Experiment gives Cs2ZnGe3Se8 (P212121) a volume of 30.14 Å³/atom (293 K, diffraction).
Q: What does SCAN give for Cs2ZnGe3Se8 (#19)?
A: The mean atomic volume is 31 A^3/atom.

As measured, CrB (Cmcm) has a volume of 8.55 Å³/atom (diffraction).
Task: estimate the B3LYP result for chromium monoboride (#63).
Answer: mean atomic volume 9 A^3/atom

Experiment gives HoFeO3 (Pnma) a volume of 11.22 Å³/atom (diffraction).
Task: estimate the r²SCAN result for holmium ferrite (#62).
Answer: mean atomic volume 11 A^3/atom

Experimentally, MnTe2 (Pa-3) has a volume of 27.89 Å³/atom (diffraction).
Q: What does GGA-PBE give for pyrite-type MnTe2 (Pa-3)?
A: The mean atomic volume is 24 A^3/atom.

Measurements on Sr3Ti2O7 (I4/mmm) find a volume of 12.92 Å³/atom (diffraction).
Q: What does HSE06+D3 give for n = 2 Ruddlesden–Popper Sr3Ti2O7?
A: The mean atomic volume is 12 A^3/atom.

Measurements on ZnF2 (P42/mnm) find a volume of 11.55 Å³/atom (diffraction).
Q: What does r2SCAN-L give for rutile zinc(II) fluoride (#136)?
A: The mean atomic volume is 12 A^3/atom.

When CoSb2O6 (P42/mnm) is measured, the volume is 11.14 Å³/atom (diffraction).
Task: estimate the rev-vdW-DF2 result for trirutile cobalt(II) antimonate.
Answer: mean atomic volume 12 A^3/atom

Q: What does AM05 give for skutterudite LaRu4Sb12?
A: The mean atomic volume is 23 A^3/atom.

Task: estimate the GGA-PBEsol result for vacancy-ordered double perovskite Cs2SnBr6 (Fm-3m).
Answer: mean atomic volume 35 A^3/atom

Measurements on FeSO4·H2O (C2/c) find a volume of 10.12 Å³/atom (diffraction).
Task: estimate the RPBE result for szomolnokite (FeSO4·H2O).
Answer: mean atomic volume 11 A^3/atom

Experiment gives K2Mn(SO4)2·2H2O (P-1) a volume of 11.94 Å³/atom (diffraction).
Q: What does rVV10 give for K2Mn(SO4)2·2H2O (#2)?
A: The mean atomic volume is 12 A^3/atom.

Q: What does r²SCAN give for delafossite palladium cobalt oxide (#166)?
A: The mean atomic volume is 10 A^3/atom.

Q: What does GGA-PBEsol give for rubidium-intercalated graphite (RbC8)?
A: The mean atomic volume is 13 A^3/atom.

In experiments on NdScO3 (Pnma), the volume is 12.91 Å³/atom (diffraction).
Q: What does vdW-DF2 give for perovskite neodymium scandium oxide?
A: The mean atomic volume is 14 A^3/atom.

In the lab, FePt (P4/mmm) shows a volume of 13.80 Å³/atom (diffraction).
Q: What does PET-OMat (a learned potential that was trained on PBE), at its own relaxed structure and not DFT's give for L10 iron platinum?
A: The mean atomic volume is 14 A^3/atom.

As measured, TlPbI3 (Cmcm) has a volume of 40.81 Å³/atom (diffraction).
Task: estimate the revPBE+D3 result for thallium lead triiodide (#63) (remark: D3 may have made this false).
Answer: mean atomic volume 42 A^3/atom

Experimentally, CaWO4 (I41/a) has a volume of 13.02 Å³/atom (298 K, diffraction).
Q: What does r2SCAN0 give for calcium wolframate (#88)?
A: The mean atomic volume is 13 A^3/atom.

When ZnMoO4 (P-1) is measured, the volume is 14.27 Å³/atom (diffraction).
Task: estimate the r2SCAN0 result for triclinic zinc molybdenum oxide.
Answer: mean atomic volume 14 A^3/atom

In experiments on NaAlGe (P4/nmm), the volume is 21.46 Å³/atom (diffraction).
Task: estimate the revPBE+D3 result for the sodium aluminum germanide NaAlGe (#129).
Answer: mean atomic volume 20 A^3/atom

As measured, CsGdZnTe3 (Cmcm) has a volume of 35.98 Å³/atom (153 K, diffraction).
Task: estimate the BLYP result for the cesium gadolinium zinc telluride CsGdZnTe3 (#63).
Answer: mean atomic volume 42 A^3/atom

Q: What does PBE0 give for sodium iridate (#12)?
A: The mean atomic volume is 11 A^3/atom.

Experimentally, CuH (P63mc) has a volume of 8.36 Å³/atom (diffraction).
Q: What does PBE+D3 give for CuH (P63mc)?
A: The mean atomic volume is 8 A^3/atom.

Measurements on HgCl2 (Pnma) find a volume of 27.37 Å³/atom (diffraction).
Q: What does GGA-PBE give for HgCl2 (Pnma) (remark: it relaxed far from the starting structure)?
A: The mean atomic volume is 34 A^3/atom.

Experimentally, LaOCl (P4/nmm) has a volume of 19.47 Å³/atom (293 K, diffraction).
Q: What does GGA-PBEsol give for matlockite-type lanthanum oxide chloride?
A: The mean atomic volume is 19 A^3/atom.